{"formula": "Ag₃Pd₁₂Rh", "sg": "No. 123", "xc": "r²SCAN", "a-axis lattice constant [angstrom]": 3.933, "lattice constant c [angstrom]": 15.80}
{"formula": "HfGeS", "sg": "No. 129", "experiment": "a = 3.61, c = 7.94 Å (diffraction)", "xc": "r²SCAN", "a-axis lattice constant [angstrom]": 3.617, "lattice constant c [angstrom]": 7.966}
{"formula": "ZrS2", "sg": "C2/m", "case": "Se substituting for S (site 2 of 3), 8.33% Se", "xc": "HSE", "a-axis lattice constant [angstrom]": 18.82, "cell parameter along the b axis [angstrom]": 3.712, "lattice constant c [angstrom]": 6.026, "avg. dopant–NN distance (3 neighbors) [angstrom]": 2.674, "lattice volume change on a per-atom basis [%]": 0.710}
{"formula": "Zr₂YN₃", "sg": "No. 164", "xc": "r²SCAN", "a-axis lattice constant [angstrom]": 3.301, "lattice constant c [angstrom]": 8.121, "density [g/cm3]": 6.791, "mean nearest-neighbour distance [angstrom]": 2.319, "closest atom–atom distance [angstrom]": 2.299}
{"formula": "AuNi₃Zr₈", "sg": "No. 21", "case": "Cu substitutional on Ni (Cu_Ni) (site 1 of 3), on 1 of 9 sublattice sites", "xc": "r²SCAN", "a-axis lattice constant [angstrom]": 5.251, "cell parameter along the b axis [angstrom]": 9.418, "lattice constant c [angstrom]": 9.265, "avg. dopant–NN distance (10 neighbors) [angstrom]": 2.766, "lattice volume change on a per-atom basis [%]": 0.254}
{"formula": "Ga5AlN2As4", "sg": "Cm", "case": "S substituting for N (site 1 of 2), 1 in 6", "xc": "r²SCAN", "a-axis lattice constant [angstrom]": 16.14, "cell parameter along the b axis [angstrom]": 3.819, "lattice constant c [angstrom]": 7.613, "avg. dopant–NN distance (4 neighbors) [angstrom]": 2.473, "lattice volume change on a per-atom basis [%]": 3.658}
{"formula": "La2PtN2", "sg": "I4/mmm", "xc": "r²SCAN", "a-axis lattice constant [angstrom]": 3.742, "lattice constant c [angstrom]": 12.77, "density [g/cm3]": 9.308, "mean nearest-neighbour distance [angstrom]": 2.209, "closest atom–atom distance [angstrom]": 2.099}
{"formula": "WZnO₄", "sg": "No. 13", "case": "Sn substitutional on Zn (Sn_Zn), on 1 of 4 sublattice sites", "xc": "HSE", "a-axis lattice constant [angstrom]": 4.821, "cell parameter along the b axis [angstrom]": 5.884, "lattice constant c [angstrom]": 4.991, "avg. dopant–NN distance (6 neighbors) [angstrom]": 2.346, "lattice volume change on a per-atom basis [%]": 6.822}
{"formula": "Pt₂IrTi", "sg": "No. 123", "case": "Ni substitutional on Pt (Ni_Pt), on 1 of 16 sublattice sites", "xc": "r²SCAN", "a-axis lattice constant [angstrom]": 3.846, "lattice constant c [angstrom]": 3.950, "avg. dopant–NN distance (12 neighbors) [angstrom]": 2.705, "lattice volume change on a per-atom basis [%]": -0.865}
{"formula": "berndtite (SnS₂)", "sg": "No. 164", "case": "Br substitutional on S (Br_S), on 1 of 18 sublattice sites", "xc": "r²SCAN+D3(BJ)", "a-axis lattice constant [angstrom]": 3.678, "lattice constant c [angstrom]": 6.049, "avg. dopant–NN distance (3 neighbors) [angstrom]": 2.859, "lattice volume change on a per-atom basis [%]": 2.930}
{"formula": "Fe3Co5Pd2", "sg": "P3m1", "case": "Al substituting for Fe (site 3 of 3), 11.1% Al", "xc": "r²SCAN", "remark": "doubtful: the cells may differ in a second way, such as a distortion that only some of them made, so their differences needn't come from the stated change", "a-axis lattice constant [angstrom]": 2.627, "lattice constant c [angstrom]": 20.45, "avg. dopant–NN distance (12 neighbors) [angstrom]": 2.599, "lattice volume change on a per-atom basis [%]": 0.585}
{"formula": "ordered In₀.₈Ga₀.₂Te", "sg": "No. 71", "xc": "r²SCAN", "a-axis lattice constant [angstrom]": 4.330, "cell parameter along the b axis [angstrom]": 6.218, "lattice constant c [angstrom]": 21.80, "density [g/cm3]": 6.605, "mean nearest-neighbour distance [angstrom]": 3.058, "closest atom–atom distance [angstrom]": 3.029}
{"formula": "SrSn5Te6", "sg": "C2/m", "case": "Al substituting for Sn (site 3 of 3), 1 in 15", "xc": "r²SCAN", "remark": "doubtful: the cells may differ in a second way, such as a distortion that only some of them made, so their differences needn't come from the stated change", "a-axis lattice constant [angstrom]": 7.882, "cell parameter along the b axis [angstrom]": 13.70, "lattice constant c [angstrom]": 7.906, "lattice volume change on a per-atom basis [%]": -0.396}
{"formula": "Pb₂CaTe₃", "sg": "No. 164", "xc": "r²SCAN", "a-axis lattice constant [angstrom]": 4.588, "lattice constant c [angstrom]": 11.29}
{"formula": "Ru3Rh3Co", "sg": "R3m", "xc": "GGA-PBEsol", "a-axis lattice constant [angstrom]": 2.652, "lattice constant c [angstrom]": 45.15}
{"formula": "HfZnCu₂S₄", "sg": "No. 111", "xc": "GGA-PBEsol", "a-axis lattice constant [angstrom]": 5.406, "lattice constant c [angstrom]": 5.262, "density [g/cm3]": 5.391, "mean nearest-neighbour distance [angstrom]": 2.301, "avg. distance from Cu to its 4 NNs [angstrom]": 2.281}
{"formula": "CeMnSi", "sg": "P4/nmm", "experiment": "a = 4.135, c = 7.312 Å (powder diffraction)", "xc": "GGA-PBEsol", "a-axis lattice constant [angstrom]": 4.096, "lattice constant c [angstrom]": 6.390}
{"formula": "VCa₅O₆", "sg": "No. 12", "xc": "r²SCAN", "remark": "not the ground state", "a-axis lattice constant [angstrom]": 5.764, "cell parameter along the b axis [angstrom]": 9.983, "lattice constant c [angstrom]": 5.755}
{"formula": "CaBa₂S₃", "sg": "No. 164", "case": "P substitutional on S (P_S) (next to 3 Ba and 3 Ca), on 1 of 12 sublattice sites", "xc": "r²SCAN", "a-axis lattice constant [angstrom]": 4.394, "lattice constant c [angstrom]": 10.70, "avg. dopant–NN distance (6 neighbors) [angstrom]": 3.108, "lattice volume change on a per-atom basis [%]": 0.790}
{"formula": "ordered Sn₀.₃₇₅Ge₀.₆₂₅Se₀.₁₂₅Te₀.₈₇₅", "sg": "No. 1", "xc": "r²SCAN", "a-axis lattice constant [angstrom]": 4.261, "cell parameter along the b axis [angstrom]": 7.896, "lattice constant c [angstrom]": 14.18}
{"formula": "GeSi₁₃", "sg": "No. 160", "case": "P substitutional on Si (P_Si) (site 2 of 13), 2.56% P substitution", "xc": "r²SCAN", "a-axis lattice constant [angstrom]": 3.853, "lattice constant c [angstrom]": 65.89, "avg. dopant–NN distance (4 neighbors) [angstrom]": 2.342, "lattice volume change on a per-atom basis [%]": -0.619}
{"formula": "pyrite-type GeN2", "sg": "Pa-3", "case": "C substituting for Ge, 1 in 16", "xc": "r²SCAN", "a-axis lattice constant [angstrom]": 4.672, "avg. dopant–NN distance (6 neighbors) [angstrom]": 1.936, "lattice volume change on a per-atom basis [%]": -0.421}
{"formula": "VS2N3Br2", "sg": "P-1", "xc": "r²SCAN+D3(BJ)", "a-axis lattice constant [angstrom]": 5.928, "cell parameter along the b axis [angstrom]": 7.419, "lattice constant c [angstrom]": 7.989}
{"formula": "15R-SiC", "case": "Mo substitutional on Si (Mo_Si) (site 5 of 5), 2.86% Mo substitution", "xc": "r²SCAN", "a-axis lattice constant [angstrom]": 3.089, "lattice constant c [angstrom]": 37.90, "avg. dopant–NN distance (4 neighbors) [angstrom]": 2.037, "lattice volume change on a per-atom basis [%]": 1.046}